{"formula": "NbSeS", "sg": "#186", "xc": "r²SCAN+rVV10", "remark": "the magnetic order is undecided", "largest atomic magnetic moment [Bohr magnetons]": 0.45, "net magnetization [T]": 0.15, "magnitude of the spin polarization at the Fermi level [%]": 69, "ferromagnetic stabilization energy relative to the lowest competing magnetic order [meV per magnetic atom]": 0.0}
{"formula": "Bi2Sb", "sg": "#164", "xc": "DFT (r2SCAN)", "volume per atom [Å³ per atom]": 33}
{"formula": "cubic RbGeBr3", "sg": "Pm-3m", "experiment": "RbGeBr3 (Pna21): volume = 34.80 Å³/atom (diffraction)", "xc": "DFT (r2SCAN)", "volume per atom [Å³ per atom]": 33}
{"formula": "Tl2FeGaSe4", "sg": "#115", "xc": "r²SCAN+rVV10", "largest atomic magnetic moment [Bohr magnetons]": 3.41, "net magnetization [T]": 0.00, "ferromagnetic stabilization energy relative to the lowest competing magnetic order [meV per magnetic atom]": -459}
{"formula": "CsVB2O6", "sg": "Cc", "xc": "DFT (r2SCAN)", "volume per atom [Å³ per atom]": 15}
{"formula": "SrCoSi", "sg": "P4/nmm", "xc": "r²SCAN+rVV10", "total magnetic moment per atom [μB/atom]": 0.0}
{"formula": "HgGa2Te4", "sg": "#7", "xc": "the Wannier-Mott model (on r²SCAN's masses and permittivity)", "exciton Bohr radius (Wannier-Mott model) [Å]": 51.8, "Wannier-Mott exciton binding energy [eV]": 0.015}
{"formula": "LiNdTi2O6", "sg": "#26", "xc": "DFT (PBEsol)", "remark": "4f levels left out", "computed energy band gap [eV]": 3.1}
{"formula": "Ni3PbBiSe2", "sg": "#166", "xc": "DFT (r2SCAN)", "total magnetic moment per atom [μB/atom]": 0.0}
{"formula": "KInIBr3", "sg": "#9", "xc": "evGW0", "computed energy band gap [eV]": 5.4}
{"formula": "double perovskite Ba2InSbO6", "xc": "DFT (r2SCAN)", "pressure derivative of the average refractive index (dn/dP) [10⁻³ per GPa]": -4.59, "largest stress-optical coefficient [per TPa]": 1.48, "maximum acousto-optic figure of merit M_2 for longitudinal waves [10⁻¹⁵ s³/kg]": 1.81, "maximum n⁷p²/(ρv) for Brillouin scattering [10⁻⁹ m² s/kg]": 72.8}
{"formula": "HfZr2CdB4", "sg": "#187", "xc": "DFT (r2SCAN)", "volume per atom [Å³ per atom]": 13}
{"formula": "MgRhH2", "sg": "P4/mmm", "xc": "r²SCAN+rVV10", "total magnetic moment per atom [μB/atom]": 0.0}
{"formula": "Li2MgTeBr2", "sg": "#36", "xc": "r²SCAN+rVV10", "E_f [eV/atom]": -1.4}
{"formula": "NaAl(CN2)2", "sg": "#12", "xc": "r²SCAN+rVV10", "E_f [eV/atom]": -0.6}
{"formula": "Rb2Te3", "sg": "#62", "xc": "r²SCAN, of the electrons alone, at long wavelengths", "refractive index n": 2.641, "Δn": 1.338}
{"formula": "NaBiTi2O6", "sg": "#26", "experiment": "Na0.5Bi0.5TiO3 (alloy, R3c): optical gap = 3.03 eV (ceramic, direct-gap Tauc plot, UV-visible Tauc plot)", "xc": "hybrid DFT (HSE06)", "computed minimum direct energy gap [eV]": 3.85}
{"formula": "Hg3SiF6", "sg": "#10", "xc": "an independent-particle absorption spectrum (r²SCAN, shifted to HSE06's gap)", "remark": "by direct transitions alone, 0.46 eV above the indirect gap", "optical absorption edge taken at α = 1 μm⁻¹ [eV]": 1.93}
{"formula": "HfTaMo", "sg": "#107", "xc": "isotropic Eliashberg theory in PBEsol", "superconducting T_c within the isotropic approximation to Eliashberg theory [K]": 6.8}
{"formula": "ThSb2", "sg": "#129", "xc": "DFT (PBEsol)", "intrinsic resistivity at 300 K [uOhm cm]": 19}
{"formula": "Zr2V12P7", "sg": "P-6", "xc": "DFT (PBEsol)", "volume per atom [Å³ per atom]": 13}
{"formula": "Rb3TeF", "sg": "#221", "xc": "r²SCAN with independent particles and HSE06's gap, where absorption reaches 1 per μm", "optical absorption edge taken at α = 1 μm⁻¹ [eV]": 3.06}
{"formula": "NaInBr2", "sg": "#166", "xc": "DD-r²SCANH with spin-orbit coupling", "computed energy band gap [eV]": 3.7}
{"formula": "CsLaCu2Te3", "sg": "P31m", "case": "temperature: 300", "xc": "Boltzmann equation in PET-MAD, on a structure that the potential relaxed and DFT didn't", "average κ_L at 300 K (MLIP, BTE) [W/(m K)]": 0.60, "BTE-calculated κ_latt in the direction of easiest heat flow at 300 K (ML interatomic potential) [W/(m K)]": 0.70, "smallest eigenvalue of κ_lat (ML potential, phonon BTE, T = 300 K) [W/(m K)]": 0.40, "ratio of largest to smallest principal lattice thermal conductivity at 300 K from the phonon Boltzmann equation with a machine-learnt potential": 1.76, "average isotopically pure lattice thermal conductivity at 300 K (BTE, machine-learning potential) [W/(m K)]": 0.60, "average phonon linewidth-to-frequency ratio at 300 K from the Boltzmann transport equation with a machine-learned interatomic potential [%]": 4.6}